Computed values

With WC, we obtain for B20 AlPt (P213) (+1.6% biaxial strain in the (111) plane) a N(E) within ~0.2 eV of EF of 0.217 states/eV per atom.

With HISS, we obtain for intermetallic Hf2Ti2Al3 (P6/mmm) a calculated energy band gap of 0.0 eV.

Calculations on intermetallic TaNb2Rh3 (P4/mmm) with PBEsol+SOC yield a N(E) within ~0.2 eV of EF of 0.799 states/eV per atom.

With rVV10, we obtain for solid hydrogen peroxide (HO) (at 6 GPa) a softest optical mode frequency at q = 0 (negative if unstable) of 126.6 cm⁻¹.

With GW (G0W0 from HSE06), we obtain for the scandium indium sulfide Sc3InS6 (R3) a calculated energy band gap of 3.0 eV.

With MACE-MPA-0 (machine-learned potential), we obtain for the scandium indium aluminum nitride ScInAl2N4 (C2/m) (-1% biaxial strain in the (001) plane) a volume of 10 Å³/atom.

Calculations on Fe2LaPSi (I4mm) with HSE06 yield a calculated energy band gap of 0.0 eV.

With LDA, we obtain for intermetallic Ti3TaIn2 (P4/mmm) (at 10 GPa) a N(E) within ~0.2 eV of EF of 0.647 states/eV per atom.

Calculations on the rubidium thallium indium chloride RbTlIn2Cl4 (P2/m) (+2.4% biaxial strain in the (010) plane) with r²SCAN yield a volume of 34 Å³/atom.

Calculations on the strontium calcium nitride SrCa2N2 (P-3m1) with PBEsol yield a CBM effective mass of 0.26 m_e.

Calculations on MoS4Se4W3 (P1) with PET-MAD-S 1.6+D3(BJ) (machine-learned potential) yield an ω_max(Γ) of the simulation cell of 407.6 cm⁻¹ and an excess enthalpy over a mechanical mixture of Cm MoSSe and Cm WSSe of -0.052 meV per atom.

With PBE0, we obtain for N (Immm) (at 1.5 GPa) a calculated smallest valence-to-conduction band gap at the same k-point of 10.05 eV. In experiments on N2 (Pa-3), the optical gap is 8.5 eV (film, 6 K, VUV absorption).

Calculations on AuFeO2 (R-3m) with r²SCAN yield a formation energy from the elements of -1.0 eV atom⁻¹.

Calculations on L12 MnNi3 (Pm-3m) (+2% uniaxial strain along [001]) with r²SCAN (remark: without LO-TO splitting) yield a top zone-centre optical mode of 298 cm⁻¹.

With PBEsol, we obtain for MgGeO3 (R32) a CBM effective mass of 0.30 m_e.

With LDA, we obtain for RuAl2 (Fddd) (-1.5% uniaxial strain along [010]) (remark: without LO-TO splitting) a top zone-centre optical mode of 473 cm⁻¹.

With HISS, we obtain for K4O6SSe (P3m1) (-1% biaxial strain in the (0001) plane) a calculated energy band gap of 6.4 eV.

Calculations on the potassium gold iodide K2AuI (Fm-3m) with r²SCAN yield a volume of 35 Å³/atom.

With r²SCAN, we obtain for the beryllium cadmium mercury telluride BeCd2Hg3Te6 (P3m1) a softest optical mode frequency at q = 0 (negative if unstable) of 15.51 cm⁻¹, an isotropic average of the lattice thermal conductivity tensor at 300 K of 0.748 W/(m K) and a directionally averaged lattice thermal conductivity at 300 K without isotope scattering of 0.751 W/(m K).

With r²SCAN, we obtain for TiPdSi (P-6m2) (on the lattice of ScPdSi) a mean NN distance of 2.595 Å and a mean bond length between the Ti site and its 14 nearest neighbours of 2.964 Å.

With MGGAC, we obtain for Al2AsGaP2 (Cm) a calculated energy band gap of 2.3 eV.

With HSE06, we obtain for AgCuGa2S3Te (Cm) a calculated energy band gap of 1.2 eV.

With HSE12, we obtain for NbAl (Fd-3m) (remark: doubtful) a mean Fermi speed of 6.844 10⁵ m/s.

Calculations on SiO2 (P21/c) (-2.4% biaxial strain in the (001) plane) with HISS yield a calculated energy band gap of 8.7 eV. Experiment gives unstrained SiO2 (amorphous) a band gap of 8.9 eV (approximate).